Calculated properties

[PET-OMAD-S (machine-learned potential)] CuAu-ordered InGaP2 (P-4m2): mean lattice thermal conductivity at 300 K = 47.18 W/(m K), lattice thermal conductivity across the c axis at 300 K = 49.94 W/(m K), lattice thermal conductivity along the c axis at 300 K = 41.66 W/(m K), mean lattice thermal conductivity at 300 K with a single isotope of each element = 48.63 W/(m K)
[PET-OMat-S (machine-learned potential)] anatase (TiO2), +1% equibiaxial strain in (001): mean lattice thermal conductivity at 300 K = 5.619 W/(m K), lattice thermal conductivity across the c axis at 300 K = 6.746 W/(m K), lattice thermal conductivity along the c axis at 300 K = 3.366 W/(m K), mean lattice thermal conductivity at 300 K with a single isotope of each element = 5.628 W/(m K); vs experiment: TiO2 (I41/amd): thermal conductivity = 13.9 W/(m K) (film, 345 nm, in the basal plane, 295 K, beam-offset time-domain thermoreflectance), thermal conductivity = 4.3 W/(m K) (film, 345 nm, along c, 295 K, time-domain thermoreflectance); TiO2 (anatase, I41/amd): thermal conductivity = 5.7 W/(m K) (300 nm polycrystalline sputtered film, through-thickness, electrical conductivity below 3 S/m, pulsed light heating thermoreflectance)
[PET-OMat-S+D3(BJ) (machine-learned potential)] LaSCl (P4/nmm): mean lattice thermal conductivity at 300 K = 3.258 W/(m K), lattice thermal conductivity across the c axis at 300 K = 3.576 W/(m K), lattice thermal conductivity along the c axis at 300 K = 2.622 W/(m K), mean lattice thermal conductivity at 300 K with a single isotope of each element = 3.280 W/(m K)
[PET-OMat-S+D3(BJ) (machine-learned potential)] GaAlAs2 (P3m1): mean lattice thermal conductivity at 300 K = 35.41 W/(m K), lattice thermal conductivity across the c axis at 300 K = 38.00 W/(m K), lattice thermal conductivity along the c axis at 300 K = 30.23 W/(m K), mean lattice thermal conductivity at 300 K with a single isotope of each element = 35.91 W/(m K); vs experiment: Al0.5Ga0.5As (alloy, F-43m): thermal conductivity = 11 W/(m K) (alloy)
[PBEsol] Be8Se5S3 (I-4m2): mean lattice thermal conductivity at 300 K = 60.55 W/(m K), lattice thermal conductivity across the c axis at 300 K = 61.56 W/(m K), lattice thermal conductivity along the c axis at 300 K = 58.52 W/(m K), mean lattice thermal conductivity at 300 K with a single isotope of each element = 80.11 W/(m K)
[PET-MAD-S 1.6 (machine-learned potential)] LiF (Fm-3m), at 3 GPa: mean lattice thermal conductivity at 300 K = 20.12 W/(m K), mean lattice thermal conductivity at 300 K with a single isotope of each element = 20.30 W/(m K); vs experiment: LiF (cubic, Fm-3m) at ambient pressure: thermal conductivity = 11.3 W/(m K)
[PET-OMat-S (machine-learned potential)] rock-salt SrSe: mean lattice thermal conductivity at 300 K = 12.09 W/(m K), mean lattice thermal conductivity at 300 K with a single isotope of each element = 12.80 W/(m K)
[PET-OMat-S (machine-learned potential)] BN (F-43m), +2% equibiaxial strain in (110): mean lattice thermal conductivity at 300 K = 599.0 W/(m K), mean lattice thermal conductivity at 300 K with a single isotope of each element = 1232 W/(m K); vs experiment: unstrained BN (cubic, F-43m): thermal conductivity = 6 W/(cm K) (polycrystal)
[PET-OMat-S (machine-learned potential)] defect chalcopyrite CdGa2Se4 (I-4): mean lattice thermal conductivity at 300 K = 4.359 W/(m K), lattice thermal conductivity across the c axis at 300 K = 4.099 W/(m K), lattice thermal conductivity along the c axis at 300 K = 4.879 W/(m K), mean lattice thermal conductivity at 300 K with a single isotope of each element = 4.443 W/(m K)
[PET-OMat-S (machine-learned potential)] zinc-blende SiGe: mean lattice thermal conductivity at 300 K = 114.8 W/(m K), mean lattice thermal conductivity at 300 K with a single isotope of each element = 160.6 W/(m K)
[PET-MAD-S 1.6+D3(BJ) (machine-learned potential)] 2H-MoSSe (P63mc): mean lattice thermal conductivity at 300 K = 36.81 W/(m K), lattice thermal conductivity across the c axis at 300 K = 54.39 W/(m K), lattice thermal conductivity along the c axis at 300 K = 1.641 W/(m K), mean lattice thermal conductivity at 300 K with a single isotope of each element = 40.56 W/(m K)
[PBEsol] zinc-blende CdS: mean lattice thermal conductivity at 300 K = 14.90 W/(m K), mean lattice thermal conductivity at 300 K with a single isotope of each element = 15.68 W/(m K); vs experiment: CdS (P63mc): thermal conductivity = 0.2 W/(cm K) (300 K)